According to GGA-PBEsol, PZT 50/50 (Pb2ZrTiO6) in Pmm2 (input geometry: Pmm2, No. 25) has an average ε∞ of 6.537 and a mean long-wavelength refractive index of 2.557. Experimentally, PbZr0.5Ti0.5O3 (alloy, P4mm) has a refractive index of 2.54 (film, ellipsometry at 633 nm). Experimentally, PbZr0.5Ti0.5O3 (perovskite, P4mm) has an electronic permittivity of 5.64 (film, spectroscopic ellipsometry).

According to PBE+D3(BJ), 1T-SnSSe (uniaxial strain ε = +2.4% along [11-20]) (remark: doubtful) has an average ε∞ of 10.54 and a mean long-wavelength refractive index of 3.247.

At the PBE+D4 level, C in Fd-3m (+1.8% shear strain between [110] and [001]) shows an average ε∞ of 5.837 and a mean long-wavelength refractive index of 2.416. In experiments on unstrained C (diamond, Fd-3m), the electronic permittivity is 5.9 and the refractive index is 2.42 (at 514.5 nm).

According to LDA, SiGeO4 in Cmmm has an average ε∞ of 3.903 and a mean long-wavelength refractive index of 1.976.

At the GGA-PBE level, B1 zinc oxide shows an average ε∞ of 5.534 and a refractive index difference ne − no of 0.000. When ZnO (wurtzite, P63mc) is measured, the electronic permittivity is 3.7 (298 K). When ZnO (zincite, P63mc) is measured, the size of the birefringence is 0.016 (at 589 nm, uniaxial positive).

At the LDA level, aluminum monoxycarbide (Al2CO) in P-6m2 shows an average ε∞ of 5.280, a mean long-wavelength refractive index of 2.298 and a lowest zone-center optical phonon frequency (negative if imaginary) of 311.9 cm^-1. When Al2CO (hexagonal, P63mc) is measured, the refractive index is 2.16 (at 589 nm, along c).

According to GGA-PBE, MgHgS2 in P3m1 (remark: doubtful) has an average ε∞ of 6.596.

At the GGA-PBE level, SnAgNaBaSe4 in C2 (under an applied pressure of 1 GPa) (remark: doubtful) shows an average ε∞ of 6.957 and a mean long-wavelength refractive index of 2.638.

According to GGA-PBE, rutile germania has an average ε∞ of 4.360 and a mean long-wavelength refractive index of 2.088. Experiment gives it an electronic permittivity of 4.4 (along c) and a refractive index of 2.016 (crystalline, 6-coordinated Ge, at 589 nm, mean over crystal directions if anisotropic).

At the LDA level, B1 lithium hydride (-3% (111) biaxial strain, out-of-plane dimension fixed) shows an average ε∞ of 5.027. In the lab, unstrained LiH (Fm-3m) shows an electronic permittivity of 3.6 (low temperature).

According to GGA-PBEsol, titanium orthosilicate (TiSiO4) in Cmmm (-2.25% (010) biaxial strain, out-of-plane dimension fixed) (remark: doubtful) has an average ε∞ of 5.679.

At the LDA level, CuSbCl4 in P2/m (remark: doubtful) shows an average ε∞ of 8.778 and a mean long-wavelength refractive index of 2.963.